Simulation summary

GeSn6C in R3m, under 8 GPa pressure; HSE06; theoretical band gap: 0.00 eV
Bi2Sb2STe5 in R3m, +2% uniaxial strain along [11-20]; HSE06+D3; theoretical band gap: 0.70 eV
ZnHgSi2P4 in I-4; HISS; theoretical band gap: 2.49 eV
BaZrN2 in R-3m, -0.8% biaxial strain in the (10-10) plane; LDA; theoretical band gap: 0.00 eV; vs experimental value: unstrained BaZrN2 (P4/nmm): band gap = 1.97 eV (polycrystal, optical absorption edge)
Lu4SbSe3 in I4/mmm; HSE06; theoretical band gap: 0.00 eV
SbNSe in P21/c, biaxial ε∥ = +2%, (001) plane; rev-vdW-DF2; theoretical band gap: 0.94 eV
Cr2OSeBr2 in Pmmn, under 1 GPa pressure; PBEsol+DMFT; theoretical band gap: 0.58 eV
Sr2LiAgP2 in Pmm2; HISS+SOC; theoretical band gap: 0.71 eV
Au2CdZn in P4/mmm, relaxed from P4/mmm; vdW-DF3-opt2; theoretical band gap: 0.00 eV
CdSnZn2Te4 in I-4; HSE06; theoretical band gap: 0.91 eV
RuPtNiAl in F-43m; HSEsol; theoretical band gap: 0.00 eV
TeAsBr in P21/m; HSE06+D3; theoretical band gap: 1.07 eV